Computed values

Formula  Symmetry  System  measured  Theory  Remark  Result
Sc5Al3  P4/mmm  (110) surface, 6.6 Å film  -  DFT (LDA)  -  density of states within about 0.2 eV of the Fermi level 1.332 states/eV per atom
ScInZnSe3  Cmcm  (110) surface, 3.7 Å film  -  hybrid DFT (HSE06)  -  mean distance to the nearest neighbour 2.493 Å; distance between the film's outermost nuclei 2.518 Å; shortest distance between two atoms 2.322 Å
monoclinic In₅RbS₈  C2/m, No. 12  As at the S position (AsS) (site 4 of 4), on 1 of 16 sublattice sites  -  DFT (PBEsol)  -  net spin moment of the cell 0.981 μB; largest spin moment on one atom 0.252 μB
orthorhombic Cu₅Co₂  Immm, No. 71  -  -  DFT (r2SCAN)  -  formation energy 0.1 eV/atom
orthorhombic Rh₂W (0 1 0)  Pnma, No. 62  4.3 Å slab  -  WC  -  density of states within about 0.2 eV of the Fermi level 1.193 states/eV per atom
rhombohedral Fe₃VZr₂  R3̄m, No. 166  Mn at the Fe position (Mn_Fe), on 1 of 12 sublattice sites  -  DFT (PBEsol)  -  density of states within about 0.4 eV of the Fermi level 1.007 states/eV per atom; spin polarisation near the Fermi level -17.86 %; net spin moment of the cell 7.813 μB; largest spin moment on one atom 1.381 μB
orthorhombic PdBa₂O₃  Immm, No. 71  -  volume = 17.39 Å³/atom (diffraction)  DFT (PBEsol)  -  volume 17 Å³/atom
Ta4Pt  P-1  -  -  revTPSS  -  density of states within about 0.4 eV of the Fermi level 0.775 states/eV per atom
tetragonal FeCaPN  P4/nmm, No. 129  Zr at the Ca position (ZrCa), on 1 of 8 sublattice sites  -  DFT (r2SCAN)  -  density of states within about 0.4 eV of the Fermi level 0.410 states/eV per atom
tetragonal Ni₂Co₅Mn₃ (1 1 0)  P4/mmm, No. 123  3.4 Å slab  -  DFT (LDA)  not the ground state  work function 4.6 eV
brownmillerite In₂Sr₂O₅  Ima2, No. 46  Hg at the In position (HgIn) (6-fold site), on 1 of 8 sublattice sites  -  hybrid DFT (HSE06)  doubtful  calculated widest gap near the Fermi level 0.972 eV
tetragonal Sn₄Ir₃RhBa₂  P4̄m2, No. 115  -  -  hybrid DFT (HSE06)  -  density of states within about 0.4 eV of the Fermi level 0.506 states/eV per atom
orthorhombic VMoS₃Se  Pmm2, No. 25  P at the S position (P_S) (site 2 of 3), on 1 of 12 sublattice sites  -  optB86b-vdW  doubtful: it includes the strain energy of another functional's geometry  substitution energy 1.9 eV
tetragonal AgBaSb (1 0 0)  I4₁md, No. 109  4.7 Å slab  -  hybrid DFT (HSE06)  -  calculated smallest direct gap 1.119 eV
tetragonal Ni₃PtFe₃ (1 0 0)  I4mm, No. 107  3.8 Å slab  -  DFT (r2SCAN)  doubtful: the cell's symmetry or starting geometry may have kept it from a lower structure  work function 4.1 eV
tetragonal Pd₂Pt₂SiGe  P4mm, No. 99  -  -  DFT (PBEsol)  -  density of states within about 0.4 eV of the Fermi level 0.205 states/eV per atom